Simulation summary

hexagonal zinc metatitanate by hybrid DFT (HSE06) → enthalpy of formation -2.54 eV per atom; vs experiment: formation enthalpy -309.1 kcal/mol (298 K)
Rb₂TiF₄Cl₂ (space group C2/m) by TM → enthalpy of formation -2.86 eV per atom
indium aluminum selenide (In₃AlSe₆) (space group R3) by SevenNet-0 (machine-learned potential) → volume 25.3 Å^3/atom
Ga₅P₄Sb (space group I-4m2) by TASK → effective mass of electrons 0.28 m₀
TiTa5Pt2 (space group P-4m2) by DFT (PBEsol) → electrical resistivity at 300 K 109.6 μΩ cm
silicon tetrafluoride (space group I-43m), 4 GPa by HSE06+D3 → volume 12.7 Å^3/atom; vs experiment: SiF4 (I-43m) at ambient pressure: volume 15.83 Å³/atom (diffraction)
scandium indium nitride (Sc₅InN₆) (space group Pmmm) by DFT (r2SCAN) (remark: without LO-TO splitting) → top zone-centre optical mode 648 1/cm
titanium indium nitride (Ti₆In₂N) (space group P4/mmm) by MACE-MPA-0 (machine-learned potential) → bulk modulus B_0 110 GPa
Zn₃STe₂ (space group Imm2) by DFT (r2SCAN) → lowest zone-center optical phonon frequency (negative if imaginary) 57.92 1/cm
Y₂NiAg intermetallic (space group Amm2) by r²SCAN-L → volume 22.4 Å^3/atom
TiGeO₄ (space group C222₁) by vdW-DF-cx → computed bandgap energy 4.00 eV
Ag2Cu3Al2 (space group C2/m) by DFT (r2SCAN) → enthalpy of formation -0.10 eV per atom